Calculated properties

MACE-MPA-0 (machine-learned potential) run on CTa (space group Fm-3m, cubic), in the VC lattice finished: Hill-averaged shear modulus G_H = 396.1 GPa, E_VRH = 998.5 GPa, second-order elastic constant C11 = 1528 GPa, second-order elastic constant C12 = 278.2 GPa, second-order elastic constant C44 = 289.4 GPa, Poisson's ratio from the Hill-averaged bulk and shear moduli = 0.261; vs experimental value: unstrained CTa (B1, Fm-3m): shear modulus = 220 GPa (300 K); unstrained CTa (face centered cubic, Fm-3m): Poisson's ratio = 0.24; unstrained CTa (face-centered cubic, Fm-3m): Young's modulus = 537 GPa
LDA run on GaO3Y (space group C2/m, monoclinic) (remark: doubtful: it includes the strain energy of another functional's geometry) finished: enthalpy of formation = -2.93 eV/atom
MACE-MPA-0 (machine-learned potential) run on t-HfO2, (110) biaxial strain, ε = -2% finished: mean atomic volume = 10.9 Å³/atom; vs experimental value: unstrained HfO2 (P21/c): volume = 11.53 Å³/atom (diffraction)
PET-OMAD-S (machine-learned potential) run on ordered NbAs0.5P0.5 (space group Imm2, orthorhombic), (001) biaxial strain, ε = +1% (remark: without LO-TO splitting) finished: maximum zone-center phonon frequency (no LO-TO splitting) = 355 cm^-1
r2SCAN+D3(BJ) run on Nb2SSe2Te (space group P3m1) finished: calculated band-gap energy = 0.00 eV
PET-OMat-S (machine-learned potential) run on Hf4S5Se2Te (space group Cm, monoclinic) finished: mean atomic volume = 25.1 Å³/atom
RPBE run on MnCuTe2 (space group P-3m1) finished: magnetic moment = 1.02 μB/atom
PBE run on AgAlS2 (space group P3m1, trigonal) (remark: doubtful) finished: CBM effective mass = 0.38 m0
PET-OMat-S (machine-learned potential) run on Ni4GeSi3 (space group R3) finished: mean atomic volume = 11.9 Å³/atom
PBE run on CoFe2Ni (space group Cm, monoclinic) finished: mean atomic volume = 11.3 Å³/atom
HSE06@PBE run on O2Sn (space group Fd-3m, cubic) finished: calculated band-gap energy = 3.52 eV; vs experimental value: O2Sn (rutile, P42/mnm): band gap = 3.62 eV (298 K)
PBE run on CaLa2NbO6 (space group P21/c, monoclinic) (remark: doubtful) finished: mean density of states in a window of roughly ±0.4 eV centred on E_F = 0.437 states/eV per atom
PBEsol run on ordered HgSe0.2Te0.8 (space group Cm, monoclinic), (001) biaxial strain, ε = +0.5% finished: mean atomic volume = 33.5 Å³/atom
PBEsol run on BaBi4Mg4Sr (space group P-3m1, trigonal) finished: CBM effective mass = 0.03 m0
PET-OMat-S (machine-learned potential) run on C2SiTi (space group P63mc, hexagonal) (remark: without LO-TO splitting) finished: maximum zone-center phonon frequency (no LO-TO splitting) = 766 cm^-1
PBE run on AlFeMnSb (space group P21, monoclinic), +1.5% axial strain in the [001] direction finished: mean density of states in a window of roughly ±0.2 eV centred on E_F = 0.782 states/eV per atom, spin polarization near the Fermi level = -51.93 %, maximum local spin moment = 2.436 Bohr magnetons, elastic strain energy = 1.465 meV/atom, longitudinal stress in uniaxial tension (+) or compression (−) = 2.166 GPa